DFT results

| compound | symmetry | case | experiment | theory | remark | mean atomic volume [Å^3/atom] |
|---|---|---|---|---|---|---|
| monoclinic Ni3Ba2F10 | C2/m | - | volume 13.36 Å³/atom (diffraction) | PBE+U | - | 13.8 |
| monoclinic BiSbSe3 | Cc | -1% equibiaxial strain in (100) | - | PET-OMAD-S (machine-learned potential) | doubtful: it relaxed to a cell whose proportions differ from the given one's by over 8% | 26.6 |
| ZrGeO4 | I-4m2 | - | ZrGeO4 (I41/a): volume 10.41 Å³/atom (diffraction) | MACE-MPA-0+D3(BJ) (machine-learned potential) | - | 12.8 |
| double perovskite WZnSr2O6 | P21/c | +1.5% equibiaxial strain in (001) | unstrained WZnSr2O6 (P21/c): volume 12.52 Å³/atom (diffraction) | WC | - | 12.7 |
| orthorhombic ordered Zn0.8Hg0.2Te | Imm2 | - | - | PBE+D3 | - | 29.7 |
| monoclinic Al2NiPt | P21 | - | - | PBEsol | - | 13.3 |
| rhombohedral ordered ZnS0.8Se0.2 | R3m | under uniaxial strain of -2% in the [0001] direction | - | PBEsol | - | 19.7 |
| ReSSe | R3m | - | - | PBE+D3(BJ) | - | 17.9 |
| orthorhombic Ga3PSb2 | Imm2 | -2.4% equibiaxial strain in (010) | - | PBEsol | - | 24.6 |
| PtCo2Ni | P3m1 | -2.4% uniaxial strain along [1-100] | - | PBEsol | - | 11.8 |
| orthorhombic WTiO5 | Pmc21 | - | - | PET-OMat-S (machine-learned potential) | - | 16.8 |
| tetragonal Co3Mn5 | I4/mmm | - | - | PBEsol | - | 10.3 |